{"formula": "BaCu2O4", "sg": "Fmmm", "xc": "r2SCAN", "ρ [g/cm³]": 4.98, "ΔE vs. competing phases [meV atom⁻¹]": -64, "E_coh [eV atom⁻¹]": 4.47}
{"formula": "Hf2Ni", "sg": "Pnma, no. 62", "xc": "r2SCAN", "ρ [g/cm³]": 12.67, "ΔE vs. competing phases [meV atom⁻¹]": 26, "E_coh [eV atom⁻¹]": 6.10, "N(E_F) [per eV per atom]": 0.50}
{"formula": "Co4KS4", "sg": "I4/mmm, no. 139", "xc": "r2SCAN", "cell volume per atom [Å^3/atom]": 18.6}
{"formula": "MnCo3", "sg": "Fm-3m", "xc": "r2SCAN", "highest magnetic moment on any atom [Bohr magnetons]": 3.36, "J_s [T]": 2.30, "Fermi-level spin polarization magnitude [%]": 55, "energy of the lowest non-ferromagnetic order relative to the ferromagnetic state [meV per magnetic atom]": 218, "lab value": "Co0.75Mn0.25 (alloy, Fm-3m): ordered moment 0.6 μB (for Co, average moment), saturation moment per atom 0.5 μB (magnetisation)"}